GaAl2PN2 [P3m1, no. 156] was studied in PET-OMAD-S (machine-learned potential), where its volume equals 13.3 Å³/atom.

Within DFT (r2SCAN), ZnCAs2 [R-3m, no. 166] is found to have a volume of 21.1 Å³/atom.

Within DFT (r2SCAN), ordered In0.25Al0.75Sb0.5P0.5 [P3m1, no. 156] (under uniaxial strain of +1% in the [1-100] direction) is found to have a volume of 26.2 Å³/atom.

TaMo3Se7Te [P3m1, no. 156] (at a pressure of 4.5 GPa) was studied in BEEF-vdW, where its volume equals 20.6 Å³/atom.

Within OFR2, Zn2PbO4 [Fd-3m, no. 227] is found to have a volume of 12.2 Å³/atom.

AuGeTaO5 [C2/c, no. 15] was studied in MACE-MPA-0 (machine-learned potential), where its volume equals 14.4 Å³/atom.

Ge8S3SeTe4 [R-3m] was studied in DFT (PBEsol), where its volume equals 22.6 Å³/atom.

Within DFT (r2SCAN), Ta4Nb3Ti [P4/mmm, no. 123] is found to have a volume of 17.9 Å³/atom.

Within SevenNet-l3i5 (machine-learned potential), KTe [Pbam, no. 55] is found to have a volume of 37.8 Å³/atom. Experimentally, KTe (P63/mmc) has a volume of 42.70 Å³/atom (diffraction).

InBr2I [P6_3/mmc, no. 194] was studied in AM05, where its volume equals 48.9 Å³/atom.

Within HISS, TaMoSi2As2 [P4mm] is found to have a volume of 15.3 Å³/atom.

Hf3TiCN3 [Pm-3m] was studied in OFR2, where its volume equals 11.2 Å³/atom.

ordered PbGe0.5Sn0.5 [Pmm2, no. 25] (at a pressure of 4.5 GPa) was studied in MACE-MPA-0 (machine-learned potential) (remark: doubtful: it relaxed to a cell whose proportions differ from the given one's by over 8%), where its volume equals 32.2 Å³/atom.

Within DFT (PBEsol), Ba2PdPtTe2 [Pc, no. 7] is found to have a volume of 28.2 Å³/atom.

ordered Zr0.5Ti2.5Sn [I4/mmm, no. 139] was studied in DFT (PBEsol), where its volume equals 18.0 Å³/atom.

Within DFT (r2SCAN), SrCu2SiTe4 [I222, no. 23] is found to have a volume of 29.6 Å³/atom.